DFT results

| Formula | Symmetry | Case | Theory | Result | measured |
|---|---|---|---|---|---|
| YAl2BN4 | Cm | at 6 GPa | HSE06@PBE | calculated bandgap energy 3.02 eV | - |
| GeSiN2O | #4 | [010] axis strained uniaxially by +2% | PBEsol | mean strain normal to the load axis -0.191 % | - |
| trigonal Te | P3121 | -1% biaxial strain in the (0001) plane | PBEsol+D3(BJ) | cell volume per atom 29.6 Å^3/atom | unstrained Te (P3121): volume 33.99 Å³/atom (diffraction) |
| fluorite-type PtAl2 | #225 | - | SCAN | density of states within about 0.2 eV of the Fermi energy 0.370 states/eV per atom; mean Fermi velocity ⟨vF⟩ 10.51 10⁵ m/s | - |
| HfZrTi2W8 | #156 | ε_biax = +1.2% in the (0001) plane | PBE | lattice constant a 5.447 angstrom; cell length c 8.523 angstrom; density 13.92 g/cm3; mean nearest-neighbour (NN) spacing 2.783 angstrom; minimum first-shell coordination distance d_min of Hf 3.114 angstrom; distance from Hf to its farthest first-shell neighbor 3.323 angstrom | - |
| LaYCuO4 | Aem2 | +1.2% biaxial strain in the (010) plane | PBE | density of states within about 0.4 eV of the Fermi energy 0.155 states/eV per atom; strain energy 2.380 meV/atom; avg. in-plane stress (+ = tension) 2.579 GPa | - |
| ordered In0.5Ga0.5Sb | #8 | Cm ordered phase, 54% dissimilar pairs | PET-MAD-S 1.6+D3(BJ) (machine-learned potential) | VRH shear modulus G 24.29 GPa; polycrystalline Young's modulus (Hill) 61.98 GPa; highest zone-center phonon frequency of the computed cell 207.6 1/cm; ΔE vs. P3m1 order -3.015 meV/atom | - |
| BaSrRu2O6 | #38 | [100] axis strained uniaxially by +2.4% | PBEsol | cell volume per atom 12.6 Å^3/atom | - |